Simulation summary

Compound & Space group & Theory & Incompressibility [GPa] & experiment \\
\hline
Sr$_{2}$CuN$_{2}$ & I4/mmm & r²SCAN & 75 & - \\
Zr$_{15}$VSi$_{16}$ & Cm & r²SCAN & 144 & - \\
Sr2Ti2O5 & P4/mmm & r²SCAN & 141 & - \\
SeOF$_{2}$ & Pca2$_{1}$ & r2SCAN+rVV10 & 16 & - \\
NdPd2Ge & Pnma & r²SCAN & 117 & - \\
MnNi$_{4}$Ga$_{3}$ & R-3m & r²SCAN & 170 & - \\
Ti2TaSn & Cmcm & r²SCAN & 144 & - \\
SrCuBi & P6$_{3}$/mmc & r²SCAN & 46 & - \\
ZrNiCd & Cmcm & r²SCAN & 102 & - \\
CaPtAl6 & P4/mmm & r²SCAN & 85 & - \\
MnCo$_{5}$Al$_{4}$ & P4/mmm & r²SCAN & 183 & - \\
Cu$_{16}$Mg$_{7}$FeO$_{32}$ & C2 & r2SCAN+U & 86 & - \\
Bi2In2Se5 & P-3m1 & r2SCAN+rVV10 & 31 & - \\
Ti$_{4}$Al$_{2}$CN & P-3m1 & r²SCAN & 155 & Ti2AlC0.5N0.5 (alloy, P63/mmc): bulk modulus = 152 GPa (300 K, resonant ultrasound spectroscopy) \\
Fe$_{3}$Sn$_{2}$ & R-3m & GGA-PBEsol & 119 & - \\
Zn$_{3}$N$_{2}$ & Ia-3 & r²SCAN & 152 & - \\
KUVO6 & P21/c & r²SCAN & 36 & - \\
ZrIrCu & Cmcm & r²SCAN & 186 & - \\
Ca$_{2}$AlTaO$_{6}$ & P2$_{1}$/c & r²SCAN & 192 & - \\
Zr$_{3}$O & R-3c & r2SCAN+rVV10 & 142 & - \\
Ca$_{3}$FeScSi$_{3}$O$_{12}$ & Ia-3 & r2SCAN+U & 149 & - \\
SnHPO$_{3}$ & Cc & r2SCAN+rVV10 & 22 & - \\
YCrO3 & Pnma & r²SCAN & 208 & bulk modulus = 208 GPa (GdFeO3-type perovskite, isothermal, from high-pressure compression) \\
Y$_{2}$AgS & R-3m & r²SCAN & 75 & - \\